{"formula": "Cu2GeMgSe4", "sg": "No. 82", "xc": "HSE06 with spin-orbit coupling", "Eg,dir − Eg (HSE06+SOC) [eV]": 0.00, "HSE06 band gap reduction due to spin-orbit coupling [eV]": 0.07}
{"formula": "Ge2Ni6Tm3", "sg": "No. 229", "xc": "r²SCAN", "V/N [Å³/atom]": 15}
{"formula": "GeS", "sg": "Cmcm", "xc": "HSE06", "calculated smallest direct gap [eV]": 0.71, "calculated electronic band gap Eg with SOC included [eV]": 0.57, "expt.": "GeS (Pnma): smallest direct gap 1.7 eV (single crystal, 20 K, photoreflectance); GeS (orthorhombic, Pnma): band gap 1.8 eV"}
{"formula": "BaZrO3", "sg": "Imma", "xc": "r²SCAN", "high-frequency dielectric constant ε∞ (r2SCAN)": 4.48, "expt.": "BaZrO3 (Pm-3m): electronic permittivity 4"}
{"formula": "As9SbTi2W3(001) surface", "sg": "No. 12", "xc": "the study of adsorption in BEEF-vdW (on RPBE's structures)", "BEEF-vdW ensemble spread of the H* binding energy [eV]": 0.07, "BEEF-vdW ensemble standard deviation of the CO adsorption energy [eV]": 0.15, "BEEF-vdW ensemble uncertainty in the adsorption energy difference between H and CO [eV]": 0.09}
{"formula": "Cu4La3Sn4(110) surface", "sg": "No. 71", "xc": "r²SCAN", "remark": "on (110), next to La and Sn", "H2 dissociation barrier starting from the gas-phase molecule at the r2SCAN level [eV]": 0.31, "dissociation barrier of adsorbed H2 (r2SCAN) [eV]": 0.46, "r²SCAN transition state energy for dissociative chemisorption of H2 [eV]": 0.31, "final-state energy for H2 dissociation onto adjacent sites (r2SCAN) [eV]": 0.01}
{"formula": "α-NiS", "sg": "No. 194", "xc": "r²SCAN", "mass per unit volume [g/cc]": 5.37, "decomposition energy ΔEd (compound minus competing phases) [meV/atom]": -24, "energy of cohesion [eV atom⁻¹]": 4.29, "expt.": "density 5.5 g/cm³ (NiAs type); NiS (phase not stated): cohesive energy 797 kJ/mol (heats of formation)"}
{"formula": "AlGa2InO6", "sg": "No. 11", "xc": "r²SCAN", "decomposition energy ΔEd (compound minus competing phases) [meV/atom]": 39}
{"formula": "Ga3O6Rh(100) surface", "sg": "No. 12", "case": "on: cation", "xc": "r²SCAN", "H2O adsorption energy (ΔE_ads) at a cationic metal or metalloid center [eV]": -1.21, "NH3 adsorption energy (ΔE_ads) at a cationic metal or metalloid center [eV]": -1.80, "cation-site adsorption energy of H2O relative to that of NH3 [eV]": 0.59}
{"formula": "Ni2PtRh", "sg": "No. 123", "case": "H interstitial", "xc": "r²SCAN", "binding energy (BE) of one additional H atom [eV]": 0.00, "excess volume of the cell with one added H atom over the pristine cell [Å^3]": 2.0, "change in total magnetization of the cell upon insertion of one H atom [μB]": -0.73, "net moment loss −ΔM on addition of one H atom [μB]": 0.73}
{"formula": "KCuIn2S4", "sg": "I-42m", "xc": "r2SCAN+rVV10", "mass per unit volume [g/cc]": 3.79, "energy of cohesion [eV atom⁻¹]": 3.57}
{"formula": "Au2Cl30Na8Te5", "sg": "No. 2", "xc": "r²SCAN", "mass per unit volume [g/cc]": 2.95, "decomposition energy ΔEd (compound minus competing phases) [meV/atom]": 32, "energy of cohesion [eV atom⁻¹]": 2.61}